Simulation summary

crystal	symmetry	lab value	method	lowest direct quasiparticle bandgap at the evGW₀ level [eV]
Ag2BeSiS4	I-4	-	evGW0 from r²SCAN	3.90
orthorhombic As4Se3	Pnma	-	evGW0 from r²SCAN	2.60
tetragonal NaLaTiO4	P4/nmm	-	evGW0 from r²SCAN	5.44
orthorhombic Sr2TaO3N	Immm	-	evGW0 from r²SCAN	2.30
tetragonal BaBe2N2	I4/mcm	-	evGW0 from r²SCAN	2.94
Cd2Ta2O7	Fd-3m	-	evGW0 from r²SCAN	4.41
2H-SiC	-	SiC (3C, F-43m): smallest direct gap 6.0 eV (298 K)	evGW0 from r²SCAN	5.50
tetragonal SrTiN2	P4/nmm	band gap 1.63 eV (polycrystal, optical absorption edge)	evGW0 from r²SCAN	2.34
monoclinic Pd(NO3)2	P21/c	-	evGW0 from r²SCAN	4.41
tetragonal Zn2GeSiP4	I-4	-	evGW0 from r²SCAN	2.26
RbHf2(AsO4)3	R-3c	-	evGW0 from r²SCAN	7.85
rhombohedral CsHf2Sb3O12	R-3c	-	evGW0 from r²SCAN	6.20
tetragonal Cd2SnGeP4	I-4	-	evGW0 from r²SCAN	1.49
corundum-type Mg4Ta2O9	P-3c1	-	evGW0 from r²SCAN	7.30
orthorhombic Sr2MgP2	Cmc21	-	evGW0 from r²SCAN	2.69
monoclinic ordered Mg0.8Zn0.2O	C2/m	-	evGW0 from r²SCAN	7.35
InAs	-	band gap 0.36 eV (cubic, 300 K)	evGW0 from r²SCAN	0.38
Hf3GeO8	I-42m	-	evGW0 from r²SCAN	7.40
rhombohedral InGeSe	R-3m	-	evGW0 from r²SCAN	0.87
orthorhombic La2SnO5	Pnma	-	evGW0 from r²SCAN	5.06
orthorhombic HfSnO4	Cmmm	-	evGW0 from r²SCAN	4.97
orthorhombic Cd3TeS2	Fdd2	-	evGW0 from r²SCAN	2.03
Sn3GeO8	Immm	-	evGW0 from r²SCAN	3.61
1T-ZrS2	-	-	evGW0 from r²SCAN	2.73
triclinic ordered Ba0.5Ca0.5O2	P-1	-	evGW0 from r²SCAN	6.23
hexagonal Sr3(BO3)As	P63/mmc	-	evGW0 from r²SCAN	3.77
orthorhombic YAlO3	Pnma	-	evGW0 from r²SCAN	8.67
wurtzite-derived MgGeN2	-	MgGeN2 (Pna21): band gap 4.28 eV (film, optical transmittance)	evGW0 from r²SCAN	4.79
TiS2	P-3m1	-	evGW0 from r²SCAN	1.41
monoclinic Ag2TiO3	C2/c	-	evGW0 from r²SCAN	2.90
zinc-blende GeSi	F-43m	-	evGW0 from r²SCAN	2.68
Mg2GeS4	Pnma	-	evGW0 from r²SCAN	4.56